Computed values

| crystal | space group | system | functional | remark | result | observed |
|---|---|---|---|---|---|---|
| tetragonal ordered Rb₀.₅K₀.₅Cl | P4/mmm, #123 | -2.4% strain along [001], no Poisson relaxation | PBE | without LO-TO splitting | top zone-centre optical mode 177 1/cm | - |
| rhombohedral Al3 Cu1 Er2 | R3̄m, #166 | +0.8% uniaxial deformation along [0001] | LDA | - | atomic volume 18 A^3/atom | - |
| K2LiVS4 | Fddd | - | LDA | - | average electron effective mass 1.40 mₑ | - |
| monoclinic TiSiO₄ (titanium orthosilicate) | C2, #5 | - | PBE | doubtful | direction-averaged hole mass mh (harmonic mean) 1.722 mₑ | - |
| monoclinic Cr2 K2 O19 Ti7 | C2/m, #12 | - | PBE+U | - | magnetic moment 0.1 μB per atom | - |
| orthorhombic Cu3 In1 O2 | Cmme, #67 | - | MACE-MPA-0 (machine-learned potential) | - | atomic volume 16 A^3/atom | - |
| rock-salt silver fluoride | Fm3̄m, #225 | +1.2% uniaxial deformation along [001] | LDA | without LO-TO splitting | top zone-centre optical mode 224 1/cm | unstrained AgF (NaCl structure, Fm-3m): zone-centre TO phonon = 5.1 THz |
| GaP (gallium phosphide) | - | - | PET-OMat-S (machine-learned potential) | - | Voigt–Reuss–Hill shear modulus 49.92 GPa; Young's modulus (Voigt–Reuss–Hill average) 122.6 GPa; C11 122.1 GPa; C12 51.54 GPa; C44 63.02 GPa; polycrystalline Poisson's ratio ν (Hill average) 0.228 | shear modulus = 55.3 GPa (isotropic average of measured elastic constants), Young's modulus = 140 GPa, C11 = 140.5 GPa (298 K), C12 = 62.53 GPa (zincblende, single crystal, 300 K, n-type, 1-8e16 cm-3), C44 = 70.47 GPa (zincblende, single crystal, 300 K, n-type, 1-8e16 cm-3), Poisson's ratio = 0.31 (single crystal) |
| In3Sn | Pmmn | - | MS2 | - | DOS near EF (about ±0.2 eV) 0.510 states/eV per atom | - |
| trigonal ordered Mg₀.₃₇₅Zn₀.₆₂₅O | P3m1, #156 | P3m1 configuration, 12% heteroatomic pairs | MACE-MPA-0 (machine-learned potential) | - | atomic volume 12 A^3/atom | - |
| tetragonal Co3 Ni3 Pd1 Zn1 | P4mm, #99 | -0.5% biaxial strain parallel to (110) | CHGNet 0.3.0 (machine-learned potential) | - | atomic volume 12 A^3/atom | - |
| orthorhombic Hg1 I2 N1 P1 | Amm2, #38 | at 1 GPa | rev-vdW-DF2 | doubtful: the k-points may have missed a band edge, or a crossing of bands | average electron effective mass 0.75 mₑ | - |